Computed values

According to rMGGAC, C<sub>6</sub>H<sub>12</sub>N<sub>2</sub>O<sub>4</sub> (P-1, No. 2) has a strong-absorption onset (α = 10 μm⁻¹) of 4.270 eV, a reflectance at 589 nm of 6.475 %, a RI at 589 nm of 1.683, a 589 nm extinction coefficient of 0.000, a RI at 193 nm of 1.625 and a 193 nm extinction coefficient of 0.005. At the HSE06+D3(BJ) level, AgSbO<sub>2</sub> (Pma2, No. 28) shows a strong-absorption onset (α = 10 μm⁻¹) of 3.163 eV, a reflectance at 589 nm of 20.32 %, a RI at 589 nm of 2.642, a 589 nm extinction coefficient of 0.000, a RI at 193 nm of 1.887 and a 193 nm extinction coefficient of 1.272. At the DFT (PBEsol) level, InBiSi<sub>2</sub>O<sub>7</sub> (C2, No. 5) shows a strong-absorption onset (α = 10 μm⁻¹) of 4.107 eV, a reflectance at 589 nm of 12.46 %, a RI at 589 nm of 2.091, a 589 nm extinction coefficient of 0.000, a RI at 193 nm of 2.093 and a 193 nm extinction coefficient of 1.041. At the hybrid DFT (HSE06) level, BaGa<sub>4</sub>O<sub>7</sub> (Pmn2<sub>1</sub>, No. 31) shows a strong-absorption onset (α = 10 μm⁻¹) of 5.270 eV, a reflectance at 589 nm of 7.686 %, a RI at 589 nm of 1.767, a 589 nm extinction coefficient of 0.000, a RI at 193 nm of 2.009 and a 193 nm extinction coefficient of 0.311. At the DD-PBE0 level, chalcopyrite MgSiP2 (I-42d) (+0.5% uniaxial strain along [100]) shows a strong-absorption onset (α = 10 μm⁻¹) of 3.365 eV, a reflectance at 589 nm of 25.52 %, a RI at 589 nm of 3.042, a 589 nm extinction coefficient of 0.000, a RI at 193 nm of 1.919 and a 193 nm extinction coefficient of 2.659. According to DFT (r2SCAN), AuInS<sub>2</sub> (Pna2<sub>1</sub>, No. 33) has a strong-absorption onset (α = 10 μm⁻¹) of 2.642 eV, a reflectance at 589 nm of 25.49 %, a RI at 589 nm of 3.039, a RI at 193 nm of 2.118 and a 193 nm extinction coefficient of 1.887. According to DFT (r2SCAN), HfTiGe<sub>2</sub>O<sub>8</sub> (I-4, No. 82) ((001) biaxial strain, ε<sub>∥</sub> = +1.6%, ε<sub>⊥</sub> = 0) has a strong-absorption onset (α = 10 μm⁻¹) of 3.011 eV, a reflectance at 589 nm of 17.07 %, a RI at 589 nm of 2.408, a 589 nm extinction coefficient of 0.000, a RI at 193 nm of 2.046 and a 193 nm extinction coefficient of 1.218. According to TASK, calcium arsenide (P6<sub>3</sub>/mmc, No. 194) has a strong-absorption onset (α = 10 μm⁻¹) of 3.394 eV, a reflectance at 589 nm of 16.31 %, a RI at 589 nm of 2.355, a 589 nm extinction coefficient of 0.000, a RI at 193 nm of 1.753 and a 193 nm extinction coefficient of 1.774. At the SCAN+rVV10 level, InCdGaF<sub>6</sub> (P312, No. 149) shows a strong-absorption onset (α = 10 μm⁻¹) of 3.683 eV, a reflectance at 589 nm of 6.986 %, a RI at 589 nm of 1.718, a 589 nm extinction coefficient of 0.000, a RI at 193 nm of 1.528 and a 193 nm extinction coefficient of 0.517. According to HSE12, SrHfSb<sub>2</sub>O<sub>8</sub> (P-3m1, No. 164) has a strong-absorption onset (α = 10 μm⁻¹) of 5.505 eV, a reflectance at 589 nm of 8.602 %, a RI at 589 nm of 1.830, a 589 nm extinction coefficient of 0.000, a RI at 193 nm of 2.297 and a 193 nm extinction coefficient of 0.578. At the DFT (PBEsol) level, ZnGa<sub>2</sub>S<sub>2</sub>TeSe (P1, No. 1) (+1.6% [001] uniaxial strain, lateral dimensions fixed) shows a strong-absorption onset (α = 10 μm⁻¹) of 2.293 eV, a reflectance at 589 nm of 30.88 %, a RI at 589 nm of 3.482, a 589 nm extinction coefficient of 0.245, a RI at 193 nm of 1.810 and a 193 nm extinction coefficient of 2.228. At the hybrid DFT (HSE06) level, double perovskite strontium aluminum tantalate ((110) biaxial strain, ε<sub>∥</sub> = +1.5%, ε<sub>⊥</sub> = 0) shows a strong-absorption onset (α = 10 μm⁻¹) of 5.440 eV, a reflectance at 589 nm of 11.61 %, a RI at 589 nm of 2.034, a 589 nm extinction coefficient of 0.000, a RI at 193 nm of 2.002 and a 193 nm extinction coefficient of 1.546. According to HSEsol, Rb<sub>2</sub>Ag<sub>2</sub>ZrSe<sub>4</sub> (C222, No. 21) (pressurized to 4 GPa) has a strong-absorption onset (α = 10 μm⁻¹) of 3.281 eV, a reflectance at 589 nm of 19.09 %, a RI at 589 nm of 2.552, a 589 nm extinction coefficient of 0.000, a RI at 193 nm of 1.982 and a 193 nm extinction coefficient of 1.081. According to AM05, silicon has a strong-absorption onset (α = 10 μm⁻¹) of 2.555 eV, a reflectance at 589 nm of 41.18 %, a RI at 589 nm of 4.582, a 589 nm extinction coefficient of 0.000, a RI at 193 nm of 0.790 and a 193 nm extinction coefficient of 2.632. As measured, it has a refractive index of 3.42 (at 4000 nm). According to TASK, PZT 50/50 (P4/mmm, No. 123) has a strong-absorption onset (α = 10 μm⁻¹) of 4.028 eV, a reflectance at 589 nm of 17.86 %, a RI at 589 nm of 2.464, a 589 nm extinction coefficient of 0.000, a RI at 193 nm of 2.282 and a 193 nm extinction coefficient of 1.576. Experiment gives PbZr0.5Ti0.5O3 (alloy, P4mm) a refractive index of 2.54 (film, ellipsometry at 633 nm). At the hybrid DFT (HSE06) level, Rb<sub>2</sub>NaCoH<sub>6</sub> (P-3m1, No. 164) (shear strain of +3.6% between the [0001] and [1-100] directions) shows a strong-absorption onset (α = 10 μm⁻¹) of 5.064 eV, a reflectance at 589 nm of 6.525 %, a RI at 589 nm of 1.686, a 589 nm extinction coefficient of 0.000, a RI at 193 nm of 1.554 and a 193 nm extinction coefficient of 0.694.